## tungsten molybdenum tantalum sulfide (W2MoTaS8) (P-6m2, No. 187)
GFN1-xTB (tight binding) results
C33: 88.83 GPa
C44: 7.77 GPa

## Bi2YO4Cl (P4/mmm, No. 123), uniaxial strain ε = +1.5% along [001]
PBE results
calculated E_gap: 1.5 eV
lab value: unstrained Bi2YO4Cl (P4/mmm): band gap = 2.5 eV (powder, diffuse reflectance)

## zirconium hafnium silicide (ZrHf3Si4) (Pm, No. 6), (001) in-plane biaxial strain of +2.4%
PBE results
distance from zirconium to the furthest atom in its first coordination sphere: 2.904 Å
εzz (z normal to the (001) plane): -1.873 %

## D022 TiAl3 (I4/mmm)
PBEsol results
calculated E_gap: 0.0 eV
lab value: TiAl3 (phase not stated): band gap = 0 eV (metallic, no gap)

## zirconium beryllium silicide (ZrBeSi) (P63/mmc, No. 194), (10-10) in-plane biaxial strain of +1.5%
PBEsol results
calculated E_gap: 0.0 eV

## Pt2ReGa (Fm-3m), on the lattice of Pt2MnGa
MS2 results
density of states within about 0.2 eV of the Fermi energy: 1.036 states/eV per atom
average Fermi velocity: 3.151 10⁵ m/s
highest spin moment of any atom: 0.036 μ_B

## MnHg4B2O6 (Pnnm, No. 58)
r²SCAN results
magnetic moment: 0.4 μ_B/atom

## TiSi3O8 (P3m1, No. 156), uniaxial strain ε = +2.4% along [1-100]
RPBE results
calculated direct gap Eg,dir: 4.420 eV

## t-selenium, (0001)-plane biaxial strain: +2.4%, cell clamped out of plane
r2SCAN+D3(BJ) results
calculated E_gap: 1.2 eV
lab value: unstrained Se (grey (trigonal), P3121): band gap = 1.8 eV

## ScAlO3 (Cm)
PBEsol results
average Sc-site bond length (first coordination sphere): 2.028 Å

## scandium gallium nitride (Sc2GaN3) (P-3m1, No. 164)
PBE results
remark: without LO-TO splitting
highest phonon wavenumber at q = 0 (without LO–TO splitting): 632 cm^-1

## potassium copper trichloride (KCuCl3) (Pm-3m, No. 221)
SevenNet-l3i5 (machine-learned potential) results
formation energy: -1.1 eV/atom
lab value: KCuCl3 (P21/c): formation enthalpy = -667 kJ/mol (single crystal, 298.15 K)

## Zr-Nb-Mo compound ZrNbMo2 (P2/m, No. 10)
PET-MAD-S 1.6 (machine-learned potential) results
incompressibility: 146 GPa

## tin titanium tantalum oxide (Sn2TiTaO6) (Pmm2, No. 25), (001) in-plane biaxial strain of +2%
optB88-vdW results
V/N: 13 Å³ per atom

## BiZrBaNaO6 (F-43m, No. 216), (001)-plane biaxial strain: +2.4%, cell clamped out of plane
HSE06@PBE results
calculated E_gap: 2.3 eV

## manganese platinum silver germanide (MnPtAgGe) (F-43m, No. 216)
r2SCAN+rVV10 results
density of states within about 0.2 eV of the Fermi energy: 0.310 states/eV per atom
average Fermi velocity: 7.119 10⁵ m/s
spin polarization around the Fermi energy: -2.13 %
highest spin moment of any atom: 4.078 μ_B